{"compound": "Mg3SbN", "space_group": "Pm-3m", "method": "r²SCAN+rVV10", "crystallographic density D_x [g/cm³]": 4.26, "decomposition energy (negative if stable) [meV/atom]": -57, "cohesive energy per atom [eV per atom]": 3.39}
{"compound": "Lu2Ni15Zn2", "space_group": "R-3m", "method": "r²SCAN", "mean atomic volume [Å³ per atom]": 12.2}
{"compound": "(PHI3)(PO2I2)", "space_group": "P1", "method": "optB86b-vdW", "net spin moment [μ_B/atom]": 0.00}
{"compound": "SmIr2Ge2", "space_group": "P4/nmm", "method": "r²SCAN", "remark": "4f levels left out", "computed band gap E_g [eV]": 0.00}
{"compound": "Ga2(BO3)F3", "space_group": "R32", "method": "r²SCAN", "r2SCAN electronic dielectric constant": 2.84}
{"compound": "Sc2TiAlC4", "space_group": "Immm", "method": "r²SCAN", "net spin moment [μ_B/atom]": 0.00}
{"compound": "tetragonal LaOF", "experiment": "LaOF (R-3m): formation enthalpy -1211 kJ/mol (powder, 298 K, oxide melt drop solution calorimetry)", "method": "r²SCAN0", "heat of formation [eV per atom]": -4.26}
{"compound": "AgPb2BiSe4", "space_group": "Cmmm", "method": "r²SCAN+rVV10", "computed band gap E_g [eV]": 0.00}